Computed values

In3Al2P5 (R3m), -1% biaxial strain in the (11-20) plane | LDA | calculated band gap 1.0 eV; vs experiment: In3Al2P5 (alloy, P63mc): band gap 2.23 eV (nanostructure, 300 K, photoluminescence)
monoclinic BaAg2IrF8 (P2/m, no. 10) | r²SCAN | formation energy -2.1 eV/atom
trigonal Cu2GaScO4 (P-3m1, no. 164) | SevenNet-l3i5 (machine-learned potential) | volume 12 Å³/atom
orthorhombic Ba2SrAg3In9 (Fmm2, no. 42) | PET-MAD-S 1.6 (machine-learned potential) (remark: without LO-TO splitting) | highest zone-center phonon frequency 171 cm-1
bcc antimony, at p = 1 GPa | HSEsol | volume 25 Å³/atom; vs experiment: Sb (R-3m) at ambient pressure: volume 30.21 Å³/atom (299 K, diffraction)
cubic NbAlF3 (Pm-3m, no. 221), keeping the NbGaF3 lattice | GGA-PBEsol | density of states within about 0.2 eV of the Fermi level 1.175 states/eV per atom
trigonal NbMoSi2C4 (P3m1, no. 156) | r²SCAN+SOC | formation energy 0.1 eV/atom
tetragonal PbGeSi4N8 (I-4, no. 82) | r²SCAN | elastic Debye temperature 684.5 K
orthorhombic Sc4SnSe3 (Cmmm, no. 65) | HSE | elastic Debye temperature 366.2 K
tetragonal magnesium molybdate (MgMoO4) (P4/nbm, no. 125) | LAK (remark: doubtful: it includes the strain energy of another functional's geometry) | formation energy -2.5 eV/atom; vs experiment: MgMoO4 (C2/m): formation enthalpy -329.9 kcal/mol (298 K)
trigonal AlPSiS (P3m1, no. 156) | LDA+SOC | mean electron effective mass 0.56 m_e
trigonal Pb2Cd3SnTe6 (P3m1, no. 156) | M11 (remark: doubtful: the step to a band edge, which was taken from another method's bands, may not hold here) | calculated smallest direct gap 4.681 eV
PdAg4Zn4 (I4/mmm) | GGA-PBEsol (remark: without LO-TO splitting) | highest zone-center phonon frequency 180 cm-1
Ti2CoSb (P21/m) | GGA-PBEsol | lowest optical phonon at the zone centre (negative if imaginary) 92.28 cm⁻¹
LaPt3 (Pm-3m) | r²SCAN | elastic constant C44 60.40 GPa | Poisson's ratio (Hill average) 0.350 | longitudinal speed of sound in a polycrystal 3.760 km/s | transverse speed of sound in a polycrystal 1.805 km/s | elastic Debye temperature 227.6 K
monoclinic Fe2CoMn3 (P2/m, no. 10), under biaxial strain of -1% in the (010) plane | GGA-PBEsol | lattice constant a 4.189 Å | lattice constant b 2.436 Å | lattice constant c 5.901 Å | density 9.252 g/cm³ | mean distance to the nearest neighbour 2.396 Å | shortest distance from Co to its first shell of neighbours 2.408 Å
tetragonal MnCu5Sb (P4/mmm, no. 123) | MGGAC | net magnetic moment 0.6 μB/atom
trigonal CsLiHgF6 (P-31m, no. 162) | PET-MAD-S 1.6 (machine-learned potential) | bulk modulus 17 GPa
cubic VInF3 (Pm-3m, no. 221) | GGA-PBEsol | net magnetic moment 0.0 μB/atom
monoclinic potassium tetrachloroaurate (KAuCl4) (P21/c, no. 14), +2.4% uniaxial deformation along [010], cell otherwise fixed | WC | mean electron effective mass 1.00 m_e
rhombohedral Ti2Al3Co3 (R-3m, no. 166), keeping the Ti2Al3Pt3 lattice | r²SCAN | shear modulus (Hill average) 56.73 GPa | Young's modulus (Hill average) 132.8 GPa | elastic constant C11 173.0 GPa | elastic constant C12 30.37 GPa | elastic constant C13 27.90 GPa | elastic constant C33 102.8 GPa
monoclinic MgCuAgZn6 (Cm, no. 8) | mBEEF | density of states within about 0.2 eV of the Fermi level 0.246 states/eV per atom
rhombohedral Mn2CuC (R-3m, no. 166) | RPA@PBEsol (remark: doubtful: it includes the strain energy of another functional's geometry) | formation energy 0.1 eV/atom
CuSiBiS (R3m) | LAK | formation energy -0.1 eV/atom